First-principles data

Q: What does PBEsol give for Cd5HgSe6 (Cm)?
A: The shortest distance from Se to its first shell of neighbours is 2.636 Å and the longest distance from Se to its first shell of neighbours is 2.660 Å.

Task: estimate the PBEsol result for Sn3GeO8 (C2/m, #12) (biaxially strained by -1.5% in the (001) plane).
Answer: longest distance from Sn to its first shell of neighbours 2.079 Å and strain normal to the (001) plane 1.895 %

Q: What does HSE06@PBE give for AlB5N6 (P3m1, #156) (uniaxial strain ∥ [1-100]: +1%)?
A: The computed band gap is 4.8 eV.

Task: estimate the PBE result for BaMgSe2 (R-3m) (at 6 GPa).
Answer: static dielectric constant 14

Task: estimate the GFN1-xTB (tight binding) result for In5AlN6 (Cm).
Answer: volume 16 Å³ per atom

Task: estimate the r2SCAN+D4 result for MgAg (R-3m) (-4.5% biaxial strain in the (0001) plane) (remark: doubtful).
Answer: mean Fermi velocity 11.31 10⁵ m/s

Task: estimate the PW91+U result for CrMoO6 (P4/mmm, #123).
Answer: density of states within about 0.2 eV of the Fermi level 0.469 states/eV per atom and largest spin moment on one atom 1.225 μB

Task: estimate the PBE result for GeSi3O8 (C2/m, #12) (biaxially strained by -3% in the (100) plane).
Answer: hole mass (harmonic mean over directions) 1.520 m_e and mean in-plane stress, positive in tension -15.94 GPa

Q: What does PBE give for rutile WO2 (P42/mnm)?
A: The volume is 11 Å³ per atom.
In the lab, WO2 (P21/c) shows a volume of 11.09 Å³/atom (diffraction).

Q: What does PW91 give for SnSiC2 (P3m1, #156) (uniaxial strain ∥ [0001]: -3%)?
A: The electron effective mass is 0.39 electron masses.

Task: estimate the GFN1-xTB (tight binding) result for ZrTi5N6 (C2/m, #12) (uniaxial strain ∥ [100]: +1.2%).
Answer: energy relative to the unstrained cell 1.371 meV/atom and uniaxial stress, positive in tension 3.499 GPa

Task: estimate the LDA result for caesium chloride (Pm-3m, #221) (biaxially strained by -4.5% in the (110) plane) (remark: without LO-TO splitting).
Answer: highest zone-center phonon 161 cm⁻¹
As measured, CsCl (Pm-3m) has a highest zone-centre phonon of 101 cm⁻¹ (film, far-infrared transmission).